Computed values

1. CsCu2I3 in Cmcm, +2.25% biaxial strain in the (010) plane: DFT (PBEsol) volume 34.9 Å³ per atom; vs expt.: unstrained CsCu2I3 (Cmcm): volume = 35.30 Å³/atom (diffraction)
2. MoAl3 in I4/mmm, +1.6% uniaxial strain along [110]: DFT (PBE) volume 15.3 Å³ per atom; vs expt.: unstrained MoAl3 (Cm): volume = 15.11 Å³/atom (diffraction)
3. N₂NbZr in Imma, No. 74, -0.5% axial strain in the [100] direction: PET-OMat-S (machine-learned potential) volume 11.5 Å³ per atom
4. AuCoSn8 in C222: DFT (PBE) volume 25.0 Å³ per atom
5. CuGeAs in F-43m: DFT-LDA volume 16.8 Å³ per atom
6. InGaTe3 in P63/mmc: PBE+D3(BJ) volume 32.1 Å³ per atom
7. ordered Zr₀.₂₅Ti₀.₇₅S₂ in Cmmm, No. 65: DFT (PBE) volume 20.7 Å³ per atom
8. IPdPtSb in P3m1, No. 156: DFT (r2SCAN) volume 23.1 Å³ per atom